wurtz-stannite AgCd2GaSe4 (Pmn21): theory against experiment

### Band gap
| source | value | notes |
|---|---|---|
| experiment | 1.7 eV | 293 K, optical absorption edge |
| HSE06+D3 | 1.60 eV | calculated |
| TM | 0.73 eV | calculated |
| r2SCAN+rVV10 | 0.98 eV | calculated |
| HSE06 | 1.52 eV | calculated |
| r2SCAN+D4 | 1.02 eV | calculated |
| PBEsol | 0.41 eV | calculated |
| r2SCAN | 0.99 eV | calculated |
| GW (G₀W₀@r2SCAN) | 1.67 eV | calculated |
| LDA | 0.29 eV | calculated |
| TASK | 1.78 eV | calculated |
| DSH | 1.95 eV | calculated |
| LAK | 1.33 eV | calculated |
| BLYP | 0.44 eV | calculated |
| HISS | 1.97 eV | calculated |